compound & space group & system & method & volume [Å³ per atom] & expt. \\
\hline
Pb$_{3}$ZnSSe$_{3}$ & Amm2, #38 & - & DFT-PBEsol & 27 & - \\
C$_{2}$H$_{6}$N$_{10}$O$_{2}$ & P$\bar{1}$, #2 & (001)-plane biaxial strain: -1% & r2SCAN+D3(BJ) & 9 & unstrained C2H6N10O2 (P-1): volume = 8.73 Å³/atom (153 K, diffraction) \\
Ga2S3 & Cm & +0.8% uniaxial strain along [001] & DFT-PBEsol & 24 & unstrained Ga2S3 (Cc): volume = 21.34 Å³/atom (294 K, diffraction) \\
zinc tin oxide (ZnSnO$_{3}$) & P4/mbm, #127 & - & DFT-PBEsol & 12 & - \\
iron nickel boride (FeNi$_{2}$B) & Pnma, #62 & (001)-plane biaxial strain: +0.5% & SevenNet-0 (machine-learned potential) & 10 & - \\
CuGa$_{2}$PS$_{2}$ & I$\bar{4}$m2, #119 & +1.5% uniaxial strain parallel to [001] & DFT-PBEsol & 19 & - \\
Ba2TiMoO6 & Fm-3m & - & DFT-PBEsol & 13 & - \\
Y-Ga compound YGa & Cmcm, #63 & +2% uniaxial strain parallel to [100] & HSE12s & 24 & unstrained YGa (Cmcm): volume = 23.79 Å³/atom (diffraction) \\